C6H8Br2HgN2 (P-1): theory against experiment

Volume
- calculated, r2SCAN+rVV10: 12.27 Å³/atom
- experiment: 12.79 Å³/atom (100 K, diffraction)